Task: estimate the LDA result for AsCaMg2N (C2/m, no. 12).
Answer: formation energy -0.90 eV/atom

Q: What does PBE give for a (100) slab of ordered W0.6Mo0.4 (C2/m, no. 12) (19.5 Å film)?
A: The density of states within about 0.2 eV of the Fermi level is 0.655 states/eV per atom.

Task: estimate the PBEsol result for a (11-20) slab of CuPt-type In0.5Ga0.5P (4.0 Å film).
Answer: ionization energy 4.92 eV

Q: What does WC give for a (11-20) slab of NaBiS2 (sodium bismuth sulfide) (R-3m, no. 166) (8.0 Å film)?
A: The theoretical smallest direct gap is 1.950 eV.
When NaBiS2 (alloy, Fm-3m) is measured, the band gap is 1.4 eV (nanostructure, optical absorption).

Task: estimate the LDA result for P replacing Se in MoSSe (P-6m2, no. 187) (1 in 8) (remark: doubtful: it includes the strain energy of another functional's geometry).
Answer: substitution energy 1.29 eV

Q: What does PBEsol give for a neutral N vacancy in ordered Hf0.5Zr0.5N (P-6m2, no. 187) (36-atom cell)?
A: The density of states within about 0.4 eV of the Fermi level is 0.275 states/eV per atom.

Q: What does rVV10 give for 1T-chromium ditelluride (P-3m1, no. 164)?
A: The lattice constant a is 3.869 Å, the lattice constant c is 6.172 Å, the density is 6.377 g/cm³, the mean distance to the nearest neighbour is 2.723 Å and the mean spacing of the layers is 6.172 Å.
In experiments on it, a = 3.782, c = 6.02 Å (single crystal, 120 K, single-crystal X-ray diffraction).

Q: What does vdW-DF-C09 give for Hf2GeN4 (Imma)?
A: The mean electron effective mass is 0.42 m_e.